DFT results

With DFT (LDA), we obtain for ruthenium(IV) oxide (space group P4$_{2}$/mnm) a mean atomic volume of 10 Å^3/atom. As measured, RuO2 (P42/mnm) has a volume of 10.45 Å³/atom (diffraction).
With PET-OMAD-S (machine-learned potential), we obtain for HfTiO4 (space group Pmc21) (-0.75% biaxial strain in the (100) plane) a mean atomic volume of 18 Å^3/atom.
With PET-MAD-S 1.6 (machine-learned potential), we obtain for Nb$_{3}$WO$_{8}$ (space group P2/m) (under biaxial strain of +1% in the (001) plane) a mean atomic volume of 12 Å^3/atom.
With rSCAN, we obtain for WNi (space group P4/mmm) a mean atomic volume of 13 Å^3/atom.
Calculations on Ti$_{4}$ZnPbC$_{2}$ (space group P$\bar{6}$m2) (under uniaxial strain of -1% in the [11$\bar{2}$0] direction) with MACE-MPA-0 (machine-learned potential) yield a mean atomic volume of 15 Å^3/atom.
Calculations on TiWCo4 (space group F-43m) with MACE-MPA-0 (machine-learned potential) yield a mean atomic volume of 12 Å^3/atom.
Calculations on Sc$_{2}$GeSiO$_{7}$ (space group Cm) with DFT-PBEsol yield a mean atomic volume of 12 Å^3/atom.
With PET-MAD-S 1.6 (machine-learned potential), we obtain for ScAlN2 (space group P4/mmm) (-1% biaxial strain in the (001) plane) a mean atomic volume of 10 Å^3/atom.
With CHGNet 0.3.0 (machine-learned potential), we obtain for open-framework silicon (Si24) a mean atomic volume of 22 Å^3/atom. When Si (Fd-3m) is measured, the volume is 20.02 Å³/atom (298 K, diffraction).
Calculations on LaAl$_{6}$ (space group Pm$\bar{3}$m) with DFT (LDA) yield a mean atomic volume of 30 Å^3/atom.
Calculations on ordered Hf$_{0.5}$Ti$_{0.5}$Ge (space group Pmma) (under biaxial strain of +2.4% in the (001) plane) with MACE-MPA-0 (machine-learned potential) (remark: doubtful) yield a mean atomic volume of 18 Å^3/atom.
With DFT-PBE, we obtain for PtNiGe$_{2}$ (space group Pmc2$_{1}$) (under uniaxial strain of +2% in the [001] direction) a mean atomic volume of 15 Å^3/atom.